CrP3O9 (Cc)
functional: PBE+U
volume: 14.1 A^3/atom
experiment: volume 11.93 Å³/atom (diffraction)

orthorhombic Co3Ir2 (Immm), -2.25% biaxial strain in the (001) plane, other dimensions held
functional: GGA-PBE
mean distance to the closest neighbouring atom: 2.450 Å
d_min(Co–first shell): 2.365 Å
longest Co–X distance (X = first-shell neighbor): 2.775 Å

PbSiGe2 (P-4m2), -1% uniaxial strain along [110]
functional: revPBE
density of states N(E) averaged over approximately E_F ± 0.4 eV: 0.114 states/eV per atom

Na6MgO4 (P63mc)
functional: GGA-PBE
calculated lowest direct band-gap energy E_dir: 2.094 eV

rutile O2Pb, -1% uniaxial strain along [001]
functional: SevenNet-l3i5 (machine-learned potential)
volume: 14.7 A^3/atom
experiment: unstrained O2Pb (P42/mnm): volume 13.88 Å³/atom (diffraction)

hexagonal HfMoN2 (P-6m2)
functional: GGA-PBEsol
formation energy from the elements: -1.02 eV atom⁻¹

trigonal Ge11Pb (P3m1)
functional: GGA-PBEsol
formation energy from the elements: 0.09 eV atom⁻¹

Se2Ti, atomically thin sheet
functional: r2SCAN+rVV10
density of states N(E) averaged over approximately E_F ± 0.2 eV: 0.269 states/eV per atom

tetragonal Co3Ni2Si10 (I4/mmm)
functional: r²SCAN
formation energy from the elements: -0.43 eV atom⁻¹

Sn2SSe (R-3m), -1% biaxial strain in the (10-10) plane
functional: DFT-LDA
remark: without LO-TO splitting
maximum zone-center phonon frequency (no LO-TO splitting): 187 cm⁻¹

rhombohedral Au2BaEu2 (R-3)
functional: PBE+U
net magnetic moment μ: 2.93 μ_B/atom

orthorhombic SSeTeZn3 (Imm2)
functional: r²SCAN
calculated density: 5.133 g/cc
mean distance to the closest neighbouring atom: 2.446 Å
length of lattice vector a: 4.059 Å
cell length b: 4.060 Å
cell parameter along the c axis: 17.07 Å
average of the 4 shortest interatomic distances from the Zn site: 2.482 Å

orthorhombic Na2O3Si (Cmc2_1)
functional: GGA-PBEsol
electron effective mass m*: 0.46 m0

TaRuCN (P3m1)
functional: SevenNet-0 (machine-learned potential)
remark: doubtful: it relaxed to a cell whose proportions differ from the given one's by over 8%; without LO-TO splitting
maximum zone-center phonon frequency (no LO-TO splitting): 520 cm⁻¹

MgO (Fm-3m), at 20 GPa
functional: GW (G0W0@PBE)
calculated lowest direct band-gap energy E_dir: 8.421 eV
experiment: MgO (Fm-3m) at ambient pressure: band gap 7.8 eV (direct)

InBN2 (P-6m2)
functional: vdW-DF-cx
density of states N(E) averaged over approximately E_F ± 0.2 eV: 0.110 states/eV per atom